Task: estimate the DFT-PBEsol result for BaAg2S2 [I4/mmm] (remark: without LO-TO splitting).
Answer: ω_max(Γ) 267 cm^-1

Task: estimate the DFT-r2SCAN result for BaPt2P4 [Immm].
Answer: electrical resistivity at 300 K 18.6 μΩ-cm

Q: What does rev-vdW-DF2 give for SiC [P-6m2] (external pressure of 3 GPa)?
A: The V/N is 12.8 A^3/atom.
When SiC (R3m) at ambient pressure is measured, the volume is 10.33 Å³/atom (diffraction).

Q: What does DFT-PBEsol give for Ta2V2CN [P3m1]?
A: The bulk modulus K is 255 GPa.